First-principles data

Formula; Symmetry; Case; measured; Method; Remark; Result
Nb3VC3Si; P3m1, #156; -; -; GGA-PBE; -; volume 12.0 Å³ per atom
wurtzstannite CZTS; -; -; Cu2ZnSnS4 (I-4): formation enthalpy = -468 kJ/mol (at 298 K, by reaction calorimetry from simple sulphides); SCAN; doubtful: it includes the strain energy of another functional's geometry; formation energy -0.55 eV per atom
Co3Pt2Ni2; I4/mmm, #139; -; -; PET-OMat-S (machine-learned potential); -; volume 12.4 Å³ per atom
Ru2IrAg; Pmm2, #25; under biaxial strain of +0.5% in the (001) plane; -; LDA; -; D(E) averaged from about 0.4 eV below to about 0.4 eV above EF 1.139 states/eV per atom
rhombohedral bismuth selenide; -; -; hole mass = 0.12 m_e; r2SCAN+D3(BJ); -; hole effective mass (harmonic mean over directions) 0.143 m₀
InCuAl2O4; P-6m2, #187; -; -; PET-OMAD-S (machine-learned potential); -; lowest zone-center optical phonon frequency (negative if imaginary) 55.03 cm^-1
InSbSe3; -; two-dimensional crystal, with the lattice vectors of BiSbSe3; -; GGA-PBEsol; without LO-TO splitting; highest-frequency Γ mode without LO–TO splitting 199 cm^-1
Mg3NH3; Pm-3m, #221; -; -; LDA; -; hole effective mass (harmonic mean over directions) 1.387 m₀
Be2Zn3S4Se; R3m, #160; -; -; GGA-PBEsol; -; bulk modulus K 80 GPa
In2AlN3; Cmc21, #36; -; -; GGA-PBEsol; -; calculated bandgap energy 0.95 eV
Al2AsSb; P-4m2; -; -; GGA-PBE; -; formation energy -0.30 eV per atom
Nb5S4; I4/m; -; -; LDA; -; D(E) averaged from about 0.2 eV below to about 0.2 eV above EF 0.545 states/eV per atom
Y3GaO6; Cmc21, #36; +1% uniaxial deformation along [001], cell otherwise fixed; -; GGA-PBEsol; -; me* 0.45 m₀
CoNiGeSi; Pmn21; -1.5% uniaxial strain along [100]; -; GGA-PBE; -; calculated bandgap energy 0.00 eV
ordered In0.5Ga0.5Sb; P3m1, #156; -; -; MACE-MPA-0 (machine-learned potential); without LO-TO splitting; highest-frequency Γ mode without LO–TO splitting 194 cm^-1
Ti4NbN5; R-3m, #166; -; -; GGA-PBE; -; formation energy -1.57 eV per atom
In2GaP3; P3m1, #156; -; -; GGA-PBE; -; "polycrystalline shear modulus in the Voigt-Reuss-Hill approximation 35.36 GPa; E_VRH 89.45 GPa; second-order elastic constant C11 114.8 GPa; second-order elastic constant C12 38.83 GPa; second-order elastic constant C13 33.36 GPa"
ordered Si0.5Ge0.5; Pmm2, #25; -; -; SevenNet-l3i5 (machine-learned potential); -; Debye characteristic temperature from elastic data 379.2 K
2H-silver cobalt oxide; P63/mmc, #194; -; -; GGA-PBE; without LO-TO splitting; highest-frequency Γ mode without LO–TO splitting 613 cm^-1
Co4NiSn10; I4/mmm, #139; -; -; SevenNet-l3i5 (machine-learned potential); -; lowest zone-center optical phonon frequency (negative if imaginary) 30.24 cm^-1
SiO2; Pna21; -; SiO2 (amorphous, fused silica): density = 2.21 g/cm³ (298 K); GGA-PBE; -; "unit-cell edge length a 5.136 Å; b-axis lattice constant 7.129 Å; c 5.098 Å; volumetric mass density 2.138 g cm⁻³; mean nearest-neighbour (NN) spacing 1.625 Å"
ordered Sn0.5Si0.5O2; Fmmm, #69; -; -; r²SCAN; -; "volumetric mass density 2.557 g cm⁻³; mean nearest-neighbour (NN) spacing 1.707 Å; unit-cell edge length a 5.535 Å; b-axis lattice constant 13.24 Å; c 14.95 Å; mean distance between the tin site and the 4 closest atoms 1.902 Å"
TaMo3S8; Imm2; -; -; r2SCAN+rVV10; -; D(E) averaged from about 0.4 eV below to about 0.4 eV above EF 0.216 states/eV per atom
wurtzite aluminum phosphide; P63mc, #186; under uniaxial strain of +1% in the [1-100] direction; unstrained AlP (zincblende, F-43m): static permittivity = 9.8; GGA-PBEsol; -; static εr 10.7
ordered MoSe0.5S1.5; -; two-dimensional crystal, in-plane εxx = εyy = +0.8%; -; GFN1-xTB (tight binding); -; me* 0.54 m₀
Pt2NCl; P42, #77; under biaxial strain of +0.5% in the (001) plane; -; GGA-PBE; -; "unit-cell edge length a 7.549 Å; c 5.935 Å; volumetric mass density 8.634 g cm⁻³; mean nearest-neighbour (NN) spacing 2.014 Å; shortest Cl–neighbor distance in the first coordination shell 2.330 Å; first-shell Cl bond distance (max.) 2.487 Å"
ZnPdO2; Pmna, #53; under biaxial strain of -1% in the (010) plane; -; GGA-PBE; -; "unit-cell edge length a 5.321 Å; b-axis lattice constant 4.360 Å; c 4.318 Å; volumetric mass density 6.758 g cm⁻³; mean nearest-neighbour (NN) spacing 2.028 Å; shortest Zn–neighbor distance in the first coordination shell 2.034 Å"
Li3La; Fm-3m, #225; -; -; PBEsol+SOC; -; "D(E) averaged from about 0.2 eV below to about 0.2 eV above EF 1.219 states/eV per atom; mean carrier speed at the Fermi energy 1.898 10⁵ m/s"
CsCl-type MgAu; -; -; -; r2SCAN+rVV10; -; "D(E) averaged from about 0.2 eV below to about 0.2 eV above EF 0.256 states/eV per atom; mean carrier speed at the Fermi energy 13.66 10⁵ m/s"
zinc metasilicate; Imm2, #44; under biaxial strain of +1.2% in the (100) plane; -; rigid-ion Morse (force field); -; "energy relative to the unstrained structure 2.883 meV atom⁻¹; mean in-plane normal stress in the tension-positive convention 4.113 GPa"
ordered Sn0.125Ge0.25Si0.625; P3m1, #156; at 2 gigapascals; -; GGA-PBEsol; -; calculated bandgap energy 0.00 eV
Y2CoAgBi2; R3m, #160; -; -; rev-vdW-DF2; doubtful: the gap is so narrow that the bands may be crossed or inverted; calculated bandgap energy 0.07 eV